Simulation summary

TiO2 (titanium oxide) [Imma], N substitutional on O (NO) (site 1 of 2), doped with 2.78% nitrogen and biaxially strained by +3% in the (100) plane by DFT-PBEsol → length of lattice vector a 3.688 angstrom, lattice constant b 3.886 angstrom, length of lattice vector c 9.839 angstrom, ⟨dNN⟩ (dopant site, 3-fold coordination) 2.000 angstrom, relative change in mean atomic volume 0.357 %
Hg3Cd3Se2STe3 [Cm], neutral Te on the Hg site (TeHg) (site 2 of 2), 36-atom supercell, elemental reference states by DFT-PBEsol → E_f 1.7 eV
NaSnSb [P63mc], (10-10) surface, 7.5 Å film by DFT-PBE → workfunction 3.5 eV
(100) t-HfO2 surface, film 3.6 angstroms in thickness by RPBE → computed lowest direct bandgap 3.937 eV [lab value: bulk HfO2 (monoclinic, P21/c): smallest direct gap 5.61 eV (powder, 300 K, diffuse reflectance)]
NaFeAs [P4/nmm], Co substituting for Fe, 1 in 8 by PET-OMat-S (machine-learned potential) → ΔE_sub -0.3 eV
(001) intermetallic Fe3Ni2 surface [C2/m], film 16.5 angstroms in thickness by EAM (force field) → specific surface energy 1.9 J/m^2
Hf2S (hafnium sulfide) [P63/mmc] by PET-OMat-S (machine-learned potential) → ΔHf -1.0 eV/atom
(110) cubic CsO4Cl surface, film 8.6 angstroms in thickness by PBE0@PBE (remark: doubtful: the cell's symmetry or starting geometry may have kept it from a lower structure) → computed lowest direct bandgap 7.309 eV
B-type Sc2O3, N substitutional on O (NO) (site 2 of 5), 1/18 substitution by SevenNet-0 (machine-learned potential) → ΔE_sub 5.1 eV
CaZn2As2 (calcium zinc arsenide) [P-3m1] by DFT-PBE → ΔHf -0.7 eV/atom
MoSSe [P-3m1], two-dimensional (2D) nanosheet, 3-layer by PBE+D3(BJ) → computed lowest direct bandgap 1.614 eV
MgZn3O4 (magnesium zinc oxide) [Amm2] by DFT (LDA) (remark: doubtful: it includes the strain energy of another functional's geometry) → ΔHf -1.9 eV/atom
Nb2Hf2CN3 [Pm], Ta substitutional on Nb (TaNb) (next to 2 C and 4 N), 1/8 substitution by DFT-PBEsol → ΔE_sub 0.1 eV
Sn2Zr2S4Te3Se, two-dimensional (2D) nanosheet by DFT-PBEsol (remark: doubtful) → workfunction 5.1 eV
(10-10) CSi2 surface [P-3m1], film 11.1 angstroms in thickness by DFT-PBEsol → DOS within ~0.2 eV of EF 0.218 states/eV per atom
LiCuO2 (lithium copper oxide) [C2/m], (100) surface, film 5.0 angstroms in thickness by WC → computed electronic band gap 0.2 eV